First-principles data

When a (100) slab of tetragonal Cu2CdTiS4 (I-42m, tetragonal) (13.6 Å film) is calculated with HSE06+D3(BJ), the calculated Eg is 1.29 eV.

We ran GGA-PBE on a (100) slab of orthorhombic VTiGe2 (Immm, orthorhombic) (7.1 Å film) and found that its calculated Eg is 0.00 eV.

We ran HSE03 on Li12Cl9IBr2 (C2/m) and found that its calculated Eg is 5.39 eV.

When a (100) slab of orthorhombic Ni2GaAs (Pmn2_1, orthorhombic) (5.1 Å film) is calculated with GGA-PBEsol, the calculated Eg is 0.00 eV.

When a (111) slab of cubic diamond (carbon) (22.7 Å film, hydrogen-capped) is calculated with PBE0@PBE, the calculated Eg is 3.83 eV. Measurements on bulk C (diamond, Fd-3m) find a band gap of 5.5 eV.

We ran r²SCAN on rhombohedral CaMg3Te8 (R-3, rhombohedral) and found that its calculated Eg is 1.58 eV.

When a (010) slab of monoclinic CaPbF4 (P2_1/m, monoclinic) (5.6 Å film) is calculated with HSE06@PBE, the calculated Eg is 5.99 eV.

When an ultrathin sheet of trigonal HfSSe (P-3m1, trigonal) (4 layers) is calculated with LDA, the calculated Eg is 0.37 eV.